First-principles data

crystal	space group	case	method	remark	result	experimental value
hexagonal FeCo<sub>2</sub>	P-6m2	(11-20) surface, 4.9 Å thin film	r2SCAN	doubtful: it includes the strain energy of another functional's geometry	surface energy 2.08 J/m2	-
Li2Te	-	(111) film, about 11 Å thick, with Cu for the outermost Li	SCAN	-	ionization potential 5.14 eV	-
tetragonal Ag<sub>3</sub>Cu<sub>3</sub>N<sub>2</sub>	P-4m2	silver-site lead (Pb<sub>Ag</sub>) (site 2 of 2), 1/12 substitution	LDA	doubtful: it includes the strain energy of another functional's geometry	substitution energy 0.38 eV	-
CuInSSe	Cc	-	MACE-MPA-0+D3(BJ) (machine-learned potential)	without LO-TO splitting	highest zone-center phonon 306 cm-1	-
Sb4S3Te3	-	neutral Sb vacancy (next to 4 S and 2 Te) in a sheet, 20-atom cell, from the pure elements	PET-OMat-S (machine-learned potential)	-	formation energy 1.64 eV	-
trigonal GaAl<sub>2</sub>P<sub>3</sub>	P3m1	(11-20) surface, 5.8 Å thin film	PET-OMat-S (machine-learned potential)	-	surface energy 0.89 J/m2	-
monoclinic BiSb<sub>3</sub>Te<sub>6</sub>	Pm	-	PET-MAD-S 1.6+D3(BJ) (machine-learned potential)	-	lowest optical phonon at the zone centre (negative if imaginary) 40.84 cm⁻¹	-
tetragonal BiVO<sub>4</sub>	P4/nbm	-	PET-OMAD-S (machine-learned potential)	-	volume 12.5 Å³/atom	BiVO4 (Pbcn): volume 13.51 Å³/atom (diffraction)
monoclinic MoReS<sub>4</sub>	Cm	-	rev-vdW-DF2	doubtful: it includes the strain energy of another functional's geometry	formation energy -0.73 eV/atom	-
rhombohedral MoS<sub>2</sub>	-	2D sheet, 2-layer slab	GLLB-SC	-	calculated smallest direct gap 2.070 eV	-
monoclinic RuCoSi<sub>2</sub>	P2<sub>1</sub>	-	PBEsol	-	density of states within about 0.4 eV of the Fermi level 0.541 states/eV per atom; spin polarisation near the Fermi level -16.20 %; largest spin moment on one atom 0.599 μB	-
α-quartz SiO2	P3121	-	PBEsol	doubtful: it includes the strain energy of another functional's geometry	formation energy -2.77 eV/atom	formation enthalpy -910.9 kJ/mol (298 K, Kubaschewski thermochemical tables)
rhombohedral NiAl	R-3m	(11-20) surface, 4.1 Å thin film	LDA	doubtful: it includes the strain energy of another functional's geometry	surface energy 2.18 J/m2	-
TiReSi	P-62m	(10-10) surface, 13.7 Å film	PBEsol	-	work function 4.58 eV	-
orthorhombic GaAl<sub>2</sub>NAs<sub>2</sub>	Imm2	(100) surface, 5.7 Å thin film	PBE	-	electron affinity 4.55 eV	-
B2 FeRh	Pm-3m	-	PBEsol	-	spin polarisation near the Fermi level -52.34 %; largest spin moment on one atom 3.129 μB; Drude plasma energy (mean over directions) 5.919 eV; resistivity times mean free path, ρλ (mean over directions) 7.405 10⁻¹⁶ Ω m²	ordered moment 3.3 μB (CsCl type, for Fe, antiferromagnetic phase, neutron diffraction)
trigonal Mg<sub>2</sub>Cd<sub>2</sub>Se<sub>3</sub>Te	P3m1	(11-20) surface, 6.6 Å thin film	PBE	-	surface energy 0.29 J/m2	-
face-centered cubic Co	-	-	r2SCAN	-	density of states within about 0.4 eV of the Fermi level 0.741 states/eV per atom; spin polarisation near the Fermi level -66.30 %; largest spin moment on one atom 1.874 μB	Co (cubic close-packed (fcc), nanocrystalline, Fm-3m): ordered moment 1.8 μB (film, 21.6 nm, for Co, 300 K, SQUID magnetometry)
orthorhombic NaLiCr<sub>2</sub>F<sub>8</sub>	Immm	-	HSEsol	doubtful: it includes the strain energy of another functional's geometry	energy of mixing from LiCrF4 and NaCrF4 in the P2/m structure 9.914 meV/atom	-
monoclinic ordered Al<sub>0.75</sub>In<sub>0.25</sub>N	C2/m	-	PBE	-	highest zone-centre vibration of the computed cell 697.7 cm⁻¹	-
Sc3YIn2Al3N9	P31m	-	SCAN	doubtful: it includes the strain energy of another functional's geometry	energy of mixing from ScInAlN3 and ScYAlN3 in the P3m1 structure -14.85 meV/atom	-
zincblende GaP	-	(110) surface, 11.7 Å thin film	PBE	-	ionization potential 5.32 eV	ionisation energy 6.01 eV ((110) face)
HgZn7Se4S4	Pm	-	GLLB-SC	-	electron effective mass 0.14 m_e	-
trigonal CdAs<sub>2</sub>O<sub>6</sub>	P-31m	(11-20) surface, 7.3 Å thin film	SevenNet-l3i5+D3(BJ) (machine-learned potential)	-	surface energy 1.26 J/m2	-